{"formula": "monoclinic YSc₂AlN₄", "sg": "C2/m, monoclinic", "case": "-1% (100) biaxial strain", "xc": "PET-OMat-S (machine-learned potential)", "mean atomic volume [Å³/atom]": 11.5}
{"formula": "hexagonal DyY", "sg": "P6̄m2, hexagonal", "xc": "PET-OMat-S (machine-learned potential)", "mean atomic volume [Å³/atom]": 32.4}
{"formula": "hexagonal ordered W₀.₇₅Mo₀.₂₅Se₂", "sg": "P6̄m2, hexagonal", "xc": "GFN1-xTB (tight binding)", "mean atomic volume [Å³/atom]": 19.0}
{"formula": "tetragonal Ti₂MnFe", "sg": "P4/mmm, tetragonal", "xc": "SevenNet-l3i5 (machine-learned potential)", "mean atomic volume [Å³/atom]": 13.1}
{"formula": "InGaPAs", "sg": "C2", "case": "C2 order", "xc": "PBE", "mean atomic volume [Å³/atom]": 25.0}
{"formula": "trigonal HfTiVN₃", "sg": "P3m1, trigonal", "xc": "PBEsol", "mean atomic volume [Å³/atom]": 9.7}
{"formula": "TiW", "sg": "P21/m", "case": "+0.5% biaxial strain in the (001) plane", "xc": "LDA", "mean atomic volume [Å³/atom]": 15.4}
{"formula": "tetragonal ordered Mg₀.₅Zn₀.₅Te", "sg": "P4̄m2, tetragonal", "xc": "LDA", "mean atomic volume [Å³/atom]": 30.1}
{"formula": "cubic Ga₃O₄", "sg": "Fd3̄m, cubic", "case": "under uniaxial strain of -0.8% in the [001] direction", "xc": "GFN1-xTB (tight binding)", "mean atomic volume [Å³/atom]": 11.7}
{"formula": "monoclinic MnCoSb₆", "sg": "C2/m, monoclinic", "xc": "PET-OMat-S (machine-learned potential)", "mean atomic volume [Å³/atom]": 24.7}
{"formula": "monoclinic LuScTa₂O₈", "sg": "P2, monoclinic", "case": "under uniaxial strain of -3% in the [001] direction", "xc": "MACE-MPA-0+D3(BJ) (machine-learned potential)", "mean atomic volume [Å³/atom]": 11.9}
{"formula": "Ga3P2As", "sg": "Imm2", "xc": "GFN1-xTB (tight binding)", "mean atomic volume [Å³/atom]": 22.9}
{"formula": "rhombohedral TiSiC₂", "sg": "R3m, rhombohedral", "case": "under uniaxial strain of +1.6% in the [0001] direction", "xc": "PET-OMAD-S (machine-learned potential)", "mean atomic volume [Å³/atom]": 11.7}
{"formula": "Zn3P2", "sg": "Pn-3m", "xc": "LDA", "mean atomic volume [Å³/atom]": 17.3, "observed": "Zn3P2 (P42/nmc): volume 18.59 Å³/atom (diffraction)"}
{"formula": "monoclinic ordered InP₀.₂₅As₀.₇₅", "sg": "Cm, monoclinic", "xc": "GFN1-xTB (tight binding)", "mean atomic volume [Å³/atom]": 27.7}
{"formula": "cubic Co₂P", "sg": "Fm3̄m, cubic", "xc": "PET-OMat-S (machine-learned potential)", "mean atomic volume [Å³/atom]": 11.4, "observed": "Co2P (Pnma): volume 10.92 Å³/atom (diffraction)"}
{"formula": "monoclinic Pb₂Zn₂SSe₃", "sg": "Pm, monoclinic", "xc": "SevenNet-l3i5 (machine-learned potential)", "mean atomic volume [Å³/atom]": 27.3}
{"formula": "γ-TiCu", "sg": "P4/nmm", "case": "+0.75% biaxial strain in the (001) plane", "xc": "PBEsol", "mean atomic volume [Å³/atom]": 14.0, "observed": "unstrained TiCu (P4/nmm): volume 14.22 Å³/atom (diffraction)"}
{"formula": "AuAlZr2O6", "sg": "Pmm2", "case": "at 5 GPa", "xc": "PBEsol", "mean atomic volume [Å³/atom]": 12.7}
{"formula": "trigonal Ta₂N", "sg": "P3̄1m, trigonal", "case": "under uniaxial strain of +2.4% in the [0001] direction", "xc": "PBE", "mean atomic volume [Å³/atom]": 13.6}
{"formula": "tetragonal B₄SbAs₂P", "sg": "P4̄2m, tetragonal", "xc": "GFN1-xTB (tight binding)", "mean atomic volume [Å³/atom]": 13.6}
{"formula": "B1 KF", "case": "+3.6% (111) biaxial strain", "xc": "PBE+D3(BJ)", "mean atomic volume [Å³/atom]": 19.7, "observed": "unstrained KF (Fm-3m): volume 19.11 Å³/atom (diffraction)"}
{"formula": "orthorhombic Co₇Ni", "sg": "Pmm2, orthorhombic", "case": "-1.5% (001) biaxial strain", "xc": "PET-OMat-S (machine-learned potential)", "mean atomic volume [Å³/atom]": 10.5}
{"formula": "rhombohedral Zr₄WC₅", "sg": "R3̄m, rhombohedral", "case": "-1% (0001) biaxial strain", "xc": "PBEsol", "mean atomic volume [Å³/atom]": 12.0}
{"formula": "trigonal Hg₆SSe₂Te₃", "sg": "P3m1, trigonal", "xc": "PET-OMat-S (machine-learned potential)", "mean atomic volume [Å³/atom]": 33.2}
{"formula": "LuGaAl2O6", "sg": "R3", "xc": "MACE-MPA-0+D3(BJ) (machine-learned potential)", "mean atomic volume [Å³/atom]": 10.0}
{"formula": "rhombohedral PbSiP₂", "sg": "R3m, rhombohedral", "xc": "PBE+D3(BJ)", "mean atomic volume [Å³/atom]": 25.4}
{"formula": "orthorhombic GeS", "sg": "Cmcm, orthorhombic", "xc": "rev-vdW-DF2", "mean atomic volume [Å³/atom]": 20.2, "observed": "GeS (Pnma): volume 20.54 Å³/atom (diffraction)"}
{"formula": "infinite-layer SrCuO₂", "sg": "P4/mmm, tetragonal", "xc": "r2SCAN+rVV10", "mean atomic volume [Å³/atom]": 13.1}
{"formula": "tetragonal Fe₃Pt", "sg": "P4̄m2, tetragonal", "xc": "SevenNet-l3i5 (machine-learned potential)", "remark": "doubtful", "mean atomic volume [Å³/atom]": 13.1, "observed": "Fe3Pt (Pm-3m): volume 12.97 Å³/atom (diffraction)"}
{"formula": "orthorhombic Al₂Se₂ClBr", "sg": "Pmm2, orthorhombic", "case": "-1.2% (001) biaxial strain", "xc": "PBE+D3(BJ)", "mean atomic volume [Å³/atom]": 22.2}
{"formula": "Pb2Sn4S3Se3", "sg": "P2/m", "xc": "MACE-MPA-0 (machine-learned potential)", "mean atomic volume [Å³/atom]": 27.3}